DFT results

We ran DFT (PBEsol) on Cu2GaZn3 (P-4m2) (lattice fixed to that of Cu2GaAl3) and found that its electron-phonon resistivity at 300 K is 6.6 μΩ-cm.

When Al2NP (P3m1) is calculated with DFT (PBEsol), the mean atomic volume is 15.0 Å3/atom.

We ran r2SCAN meta-GGA on HfZr2Pt3In3 (Amm2) and found that its N(E) within ~0.2 eV of E_F is 0.257 states/eV per atom.

When BaSrZnO2Br2 (Cm) is calculated with MACE-MPA-0 (machine-learned potential), the Debye characteristic temperature from elastic data is 207.4 K.

We ran DFT (PBEsol) on Ag2SiS3 (Cmc21) and found that its a is 11.39 Å, its lattice parameter b is 6.878 Å, its c-axis length is 6.291 Å, its volumetric mass density is 4.583 g/cm3 and its ⟨d_NN⟩ is 2.237 Å. When Ag2SiS3 (monoclinic, P21/c) is measured, the density is 4.3988 g/cm³ (calculated from X-ray cell).

When Ta2WMo (P4/mmm) is calculated with DFT (PBEsol), the bulk modulus K is 255 GPa.

We ran rMS-RPBEl on Zr4IrCu (Cmmm) and found that its mean atomic volume is 19.3 Å3/atom.

We ran DFT-LDA on ScI3 (R-3) ((0001)-plane biaxial strain: +1.5%) (remark: without LO-TO splitting) and found that its maximum zone-center phonon frequency (no LO-TO splitting) is 258 cm⁻¹.

We ran TM on GaAlP2 (P-4m2) (under 6 GPa) and found that its mean atomic volume is 19.0 Å3/atom.

We ran HISS on ZrTiSi2 (P21/m) and found that its N(E) within ~0.2 eV of E_F is 0.170 states/eV per atom.

We ran PBEsol+DMFT on HfZrTiO6 (P3m1) and found that its theoretical E_g is 3.49 eV.

When KTlAgTaSe4 (I222) is calculated with DFT (PBEsol), the directionally averaged hole effective mass (harmonic mean) is 0.800 m₀.

We ran vdW-DF3-opt2 on CuGaSeS (Cc) (remark: doubtful: it includes the strain energy of another functional's geometry) and found that its formation enthalpy is -0.55 eV/atom.

We ran r2SCAN+D3(BJ) on 3R-GaSe (+1% strain applied along the [1-100] axis) and found that its mean atomic volume is 24.7 Å3/atom. Measurements on unstrained GaSe (P63/mmc) find a volume of 24.24 Å³/atom (diffraction).

We ran DFT (PBEsol) on Mg2KInS4 (I-42m) and found that its formation enthalpy is -1.11 eV/atom.

We ran HSE06 hybrid DFT on BaSrCa2P2O (I4mm) (uniaxial strain ∥ [001]: +1%, transverse dimensions constant) and found that its theoretical minimum direct energy gap is 1.512 eV, its ΔE vs. the undeformed cell is 0.684 meV/atom and its uniaxial normal stress (compression negative) is 0.871 GPa.